DFT results

According to PBEsol, Ta2Zr [C2/m] has a theoretical band gap of 0.00 eV. At the mBEEF level, Fr5HF4 [I4/m] (remark: doubtful) shows a hole mass (harmonic mean over directions) of 1.674 m_e. At the PBEsol+U+D3(BJ)-ATM level, ZnInGaTe2Se2 [C2] shows a bulk modulus of 40 GPa. At the PBEsol level, Fr3CsBr4Cl4 [Amm2] shows a volume of 41.4 Å³/atom. At the optB88-vdW level, YGaO2S [P4mm] shows a formation energy of -2.66 eV/atom. At the r2SCAN level, Si3GeC6 [Cm] (biaxially strained by -0.75% in the (100) plane) shows a lowest optical phonon at the zone centre (negative if imaginary) of 172.2 cm⁻¹. At the rVV10 level, HfTiSe2Te2 [P2/m] (ε_[010] = -1%, uniaxial) shows a lowest optical phonon at the zone centre (negative if imaginary) of -108.5 cm⁻¹. At the WC level, CdHgS2 [P3m1] (1 + 1 superlattice) (remark: doubtful: the gap is so narrow that the bands may be crossed or inverted) shows a theoretical band gap of 0.12 eV. According to HSEsol, ZrPtO4 [I41md] has a volume of 11.5 Å³/atom. According to PBEsol, PtAu2In [I-4m2] has an elastic Debye temperature of 168.8 K. According to r2SCAN-L, Hf2TiAg [P4/mmm] has a volume of 19.6 Å³/atom. According to SevenNet-l3i5 (machine-learned potential), CsRb3Co2O4 [Amm2] has a bulk modulus of 26 GPa. According to PBEsol, Sc3CoAl3Si2 [P-62m] has an elastic Debye temperature of 631.4 K. According to HSE06+D3, BiSBr [P21/m] (biaxially strained by -1.6% in the (100) plane) has a volume of 30.8 Å³/atom. In the lab, unstrained BiSBr (Pnma) shows a volume of 26.00 Å³/atom (diffraction). According to r2SCAN+D3(BJ), HfZrTiS6 [Cm] has a density of 4.390 g/cm³, a mean distance to the nearest neighbour of 2.480 Å, a lattice constant a of 13.16 Å, a lattice constant b of 3.577 Å, a lattice constant c of 8.492 Å and a β of the conventional cell of 105.2 °. According to PBEsol, Ca2SeTe [P4/mmm] has a lowest optical phonon at the zone centre (negative if imaginary) of 64.51 cm⁻¹, a mean lattice thermal conductivity at 300 K of 7.016 W/(m K), a lattice thermal conductivity across the c axis at 300 K of 7.407 W/(m K), a lattice thermal conductivity along the c axis at 300 K of 6.235 W/(m K) and a mean lattice thermal conductivity at 300 K with a single isotope of each element of 7.277 W/(m K). According to HSE03, La4Sc [R-3m] (1.5 GPa) has a volume of 33.8 Å³/atom. According to HSE06+D3, HgF [I4/mmm] (at 2 GPa) has a theoretical smallest direct gap of 3.593 eV. At the PET-MAD-S 1.6 (machine-learned potential) level, SrAgZn [P4/nmm] shows a bulk modulus of 35 GPa. At the LDA level, W2Nb [Cmcm] (biaxially strained by -2.4% in the (100) plane) shows a theoretical band gap of 0.00 eV. According to MACE-MPA-0 (machine-learned potential), CuCd2As2O8 [P-1] has a lowest optical phonon at the zone centre (negative if imaginary) of 64.82 cm⁻¹. According to LDA, GaAlB2N4 [Pm] (biaxially strained by -1.5% in the (010) plane) has a volume of 7.9 Å³/atom. According to HSE06, LuNbSe4 [P2/c] has a formation energy of -1.19 eV/atom. At the PBEsol level, Ta5Fe [Cmmm] shows a volume of 16.3 Å³/atom.